{"compound": "TiReTe4", "space_group": "Pmmn", "method": "vdW-DF-cx", "calculated bandgap energy [eV]": 0.00}
{"compound": "monoclinic AlCu11", "space_group": "C2/m", "method": "DFT (PBEsol)", "K0 [GPa]": 163}
{"compound": "tetragonal CO2", "space_group": "P42/mnm", "system": "at a pressure of 1.5 GPa", "method": "HSE06+D3", "remark": "doubtful: two programs disagree under rVV10", "hole effective mass (harmonic mean over directions) [m_e]": 2.658}
{"compound": "orthorhombic Rh5Cu3", "space_group": "Cmmm", "method": "HSE06 hybrid DFT", "minimum optical phonon frequency ω_min at the Γ point (imaginary modes negative) [cm-1]": 100.3}
{"compound": "triclinic CuAgAs2O4", "space_group": "P1", "method": "r2SCAN meta-GGA", "cell length a [Å]": 4.564, "unit-cell parameter b [Å]": 5.030, "lattice constant c [Å]": 6.623, "theoretical density [g/cm^3]": 5.006, "mean nearest-neighbor separation [Å]": 1.848}
{"compound": "orthorhombic HgBr2", "space_group": "Cmc21", "system": "at a pressure of 1.5 GPa", "method": "rev-vdW-DF2", "V/N [Å^3/atom]": 29.4, "observed": "HgBr2 (Cmc21) at ambient pressure: volume = 32.73 Å³/atom (diffraction)"}
{"compound": "Li3VO4", "space_group": "C2/m", "method": "MACE-MPA-0+D3(BJ) (machine-learned potential)", "K0 [GPa]": 115}
{"compound": "monoclinic CH7N7O4", "space_group": "Pc", "system": "biaxially strained by -0.75% in the (001) plane", "method": "r2SCAN+D3(BJ)", "calculated minimum direct energy gap [eV]": 2.633}
{"compound": "Ti2Cu", "space_group": "Fd-3m", "method": "r2SCAN meta-GGA", "DOS within ~0.4 eV of EF [states/eV per atom]": 0.797, "degree of spin polarisation around EF [%]": 6.92, "maximum site-projected spin moment [μB]": 0.702}
{"compound": "Ca2In", "space_group": "Cmc21", "method": "optB88-vdW", "remark": "doubtful", "DOS within ~0.2 eV of EF [states/eV per atom]": 0.545}
{"compound": "tetragonal Ag7Cu", "space_group": "P4/mmm", "method": "mBEEF", "remark": "doubtful: it includes the strain energy of another functional's geometry", "enthalpy of formation [eV/atom]": 0.03}
{"compound": "orthorhombic Pd3Al", "space_group": "Cmmm", "method": "DFT-LDA", "remark": "doubtful", "Fermi-surface average of vF [10⁵ m/s]": 3.999}
{"compound": "tetragonal Mo3Pt5", "space_group": "P4/mmm", "method": "HSE06 hybrid DFT", "V/N [Å^3/atom]": 15.0}
{"compound": "tetragonal Rh8Au", "space_group": "I4/mmm", "system": "biaxially strained by -1% in the (001) plane", "method": "DFT (PBEsol)", "DOS within ~0.2 eV of EF [states/eV per atom]": 1.552, "energy relative to the unstrained structure [meV atom⁻¹]": 3.621, "avg. in-plane stress (+ = tension) [GPa]": -4.319}
{"compound": "Mg2ScZn", "space_group": "I4/mmm", "method": "PET-OMat-S (machine-learned potential)", "V/N [Å^3/atom]": 20.6}
{"compound": "hexagonal PtZn2Ge", "space_group": "P63/mmc", "system": "biaxially strained by +3% in the (0001) plane", "method": "MGGAC", "DOS within ~0.2 eV of EF [states/eV per atom]": 0.164}
{"compound": "monoclinic C34H24Te2", "space_group": "C2/c", "method": "r2SCAN+D4", "enthalpy of formation [eV/atom]": 0.04}
{"compound": "tetragonal MgZn4STe4", "space_group": "I-4m2", "method": "DFT (PBEsol)", "remark": "doubtful", "⟨ε∞⟩": 7.871, "directionally averaged long-wavelength refractive index": 2.805}
{"compound": "tetragonal Mn2FeSi", "space_group": "P4/mmm", "method": "DFT (PBEsol)", "μ_orb of the most magnetic element [μB]": 0.024}
{"compound": "C6H18Cr2N12", "space_group": "R-3", "system": "at 2 GPa", "method": "rVV10", "V/N [Å^3/atom]": 9.3}
{"compound": "hexagonal Nb4ZnAlC2", "space_group": "P-6m2", "method": "r2SCAN meta-GGA", "reflectance R at λ = 589 nm [%]": 42.50, "n at 589 nm": 3.075, "extinction coefficient k at 589 nm": 2.188, "n at 193 nm": 2.240, "extinction coefficient k at 193 nm": 2.218}
{"compound": "monoclinic KP3O8", "space_group": "C2/m", "method": "DFT (PBEsol)", "remark": "without LO-TO splitting", "ω_max(Γ) [cm-1]": 1261}
{"compound": "monoclinic MnFeCo2Pd6", "space_group": "P21/m", "method": "HSE06 hybrid DFT", "magnetization M [Bohr magnetons per atom]": 1.40}
{"compound": "trigonal VW3Se5Te3", "space_group": "P3m1", "method": "HSE06 hybrid DFT", "calculated bandgap energy [eV]": 0.00}